Simulation summary

According to HSE06, ordered PdTe₀.₂₅Se₁.₇₅ (P3m1) has a formation energy per atom of -0.31 eV atom⁻¹. According to HSE06, TaRuPt₄ (F-43m) (remark: without LO-TO splitting) has a maximum zone-center phonon frequency (no LO-TO splitting) of 312 cm^-1. According to r²SCAN, LiVCoAl (F-43m) (+2.4% biaxial strain in (001), no Poisson relaxation) has a strain energy E_s of 14.21 meV/atom and a half-trace of the in-plane stress tensor (compression negative) of 7.664 GPa. According to PBEsol, GeTiO4 (P21/c) has a formation energy per atom of -2.39 eV atom⁻¹. At the HSE06 level, PbCd₂SeTe₂ (Cm) (uniaxial [010] strain of +1.5%, laterally clamped) shows a calculated minimum direct energy gap of 2.016 eV. According to EAM (force field), FeAl (Pm-3m) has a volume of 13.5 Å^3/atom. Experiment gives it a volume of 12.32 Å³/atom (diffraction). According to PBEsol, V₅WC₃ (P3m1) has an electron-phonon resistivity at 300 K of 23.3 μΩ cm. According to PBEsol+U, K2MnCl4Br2 (I4/mmm) has a magnetic moment per atom of 0.33 μB per atom. According to OFR2, Sc₆Pd₃LiAg₂ (Immm) (remark: doubtful: it includes the strain energy of another functional's geometry) has a formation energy per atom of -0.52 eV atom⁻¹. At the HSE06+D3(BJ) level, PtZr2S3Se3 (P3m1) shows a calculated band-gap energy of 0.48 eV. According to r2SCAN+rVV10, C15 LaNi2 (Fd-3m) has a volume of 16.0 Å^3/atom. As measured, it has a volume of 16.29 Å³/atom (diffraction). At the r²SCAN level, LiCaRuGa₃ (R3m) (-1.5% equibiaxial strain in (0001)) shows a strain perpendicular to the (0001) plane of 0.932 %. According to r2SCAN+D3(BJ), La₄Se₃SAt₄ (Cm) has an a-axis lattice constant of 22.75 Å, a lattice constant b of 4.847 Å, a unit-cell edge length c of 8.409 Å, a volumetric mass density of 6.008 g/cc, an average nearest-neighbor distance of 3.089 Å and a conventional unit-cell parameter β of 97.06 degrees. According to PBEsol, wolframite InNbO₄ (at a pressure of 8 GPa) (remark: without LO-TO splitting) has a maximum zone-center phonon frequency (no LO-TO splitting) of 826 cm^-1. In experiments on InNbO4 (P2/c) at ambient pressure, the highest zone-centre phonon is 817 cm⁻¹ (powder, Raman spectroscopy). According to HSE06, TiMnAu4 (C2/m) has a volume of 17.0 Å^3/atom. At the r²SCAN level, Zr₃HfCN₃ (Amm2) shows a volumetric mass density of 8.615 g/cc, an average nearest-neighbor distance of 2.280 Å, an a-axis lattice constant of 3.254 Å, a lattice constant b of 6.518 Å, a unit-cell edge length c of 9.201 Å and a mean Hf-site bond distance (CN = 6) of 2.276 Å.